Simulation summary

Formula; Symmetry; System; Theory; Remark; Result; expt.
orthorhombic TiPtSi(010) surface; Pnma, no. 62; 9.4 Å film; r2SCAN+SOC; -; work function 4.75 eV; -
beta-BaZrP2O8; -; substitutional silicon on the phosphorus site (SiP), 1 in 6; DFT (PBE); -; "net spin moment of the cell 0.998 μB; largest spin moment on one atom 0.398 μB"; -
CdZnS2; -; slab model of the (11-20) surface, about 8 Å thick (on the ordered crystal's own axes); PBE+D3(BJ); -; electron affinity 3.66 eV; -
WC-type NbN; P-6m2; (11-20) surface, 5.9 Å film; PW91; -; work function 4.05 eV; NbN (phase not stated): work function = 3.92 eV
ZrTiSi4; Amm2; (010) surface, 5.4 Å film; r2SCAN meta-GGA; -; work function 4.42 eV; -
orthorhombic HfZrGe2Si2; F222, no. 22; -; DFT (PBEsol); -; volume 16.7 Å³/atom; -
BPC2; -; slab model of the (110) surface, about 11 Å thick ({112} on the underlying tetragonal axes); DFT (PBEsol); -; ionization energy 5.05 eV; -
orthorhombic Ta3Hf5Si8; Pmm2, no. 25; -; DFT (PBE); -; formation energy -0.36 eV/atom; -
monoclinic Co2GeSi(100) surface; P2_1, no. 4; 4.5 Å film; DFT-LDA; -; work function 4.83 eV; -
NaCoF4; Cmmm; (010) surface, 3.6 Å film; DFT (PBEsol); -; ionization energy 6.74 eV; -
cubic Au(110) surface; Fm-3m, no. 225; 22.9 Å film; DFT-LDA; -; surface energy 1.46 J/m2; Au (fcc, Fm-3m): mean surface energy = 1.4 J/m² (solid surface tension)
HgB2CSi; Pmn21; -; DFT-LDA; -; theoretical band gap 0.00 eV; -
Ba2ZrTiO6; P4/mmm; -; optB88-vdW; doubtful: it includes the strain energy of another functional's geometry; formation energy -3.62 eV/atom; -
trigonal PbAs2O6; P-31m, no. 162; -; SevenNet-0 (machine-learned potential); -; formation energy -1.31 eV/atom; -
cubic SnPb3Se4; Pm-3m, no. 221; -; TPSS; -; volume 29.2 Å³/atom; -
beta-Li3PO4; Pmn21; Mn substituting for Li (site 1 of 2), 16.7% Mn; HSE06 hybrid DFT; doubtful: the cells may differ in a second way, such as a distortion that only some of them made, so their differences needn't come from the stated change; "theoretical widest gap near the Fermi level 2.093 eV; theoretical gap between filled and empty levels 1.811 eV; largest spin moment on one atom 3.718 μB"; undoped Li3PO4 (Pnma): optical gap = 8.16 eV (single crystal, 293 K, optical absorption edge at K = 100 cm-1)